* Fe3Ge (Pm-3m): DFT-PBEsol atomic volume 11.6 Å³ per atom; vs experiment: Fe3Ge (P63/mmc): volume 12.21 Å³/atom (diffraction)
* W3VS6Se2 (Imm2): DFT-r2SCAN average DOS within approximately ±0.4 eV of the Fermi level 0.295 states/eV per atom
* Mg2CdHgSe4 (P3m1), point defect In_Cd, 1-in-4 replacement: PET-OMat-S (machine-learned potential) substitution energy E_sub 0.42 eV
* Zr5C2N3 (I4/mmm), (110) surface, 9.2 Å film: DFT-HSE06 average DOS within approximately ±0.2 eV of the Fermi level 0.172 states/eV per atom
* BaZn2Bi2 (I4/mmm), point defect Vac_Ba^0, 25-atom simulation cell: DFT-PBEsol average DOS within approximately ±0.4 eV of the Fermi level 0.306 states/eV per atom
* HfNbCN(11-20) (P3m1), film thickness 4.7 Å: PET-MAD-S 1.6 (machine-learned potential) specific surface energy 3.15 J/m²
* beryllium diphosphide (C2/c), point defect Sb_P (site 2 of 5), 3.12% Sb doping: DFT-HSE06 unit-cell parameter a 10.07 Å, cell length b 10.07 Å, lattice constant c 7.945 Å, average distance from the impurity site to the 4 nearest atoms 2.416 Å, change in average atomic volume 1.723 %
* NaTiIrSn (F-43m): SCAN+rVV10 computed VBM–CBM gap 1.11 eV